Calculated properties

Compound, Symmetry, lab value, Method, Volume [Å³/atom]
Tl3NbO4, R3m, -, r2SCAN+rVV10, 20.4
Mn4Te3Se, I-42m, -, r2SCAN, 29.6
MoCaO4, Cmcm, "MoCaO4 (I41/a): volume = 12.99 Å³/atom (298 K, diffraction)", r2SCAN, 16.5
LiBO2, R-3, LiBO2 (P21/c): volume = 9.26 Å³/atom (diffraction), r2SCAN, 9.7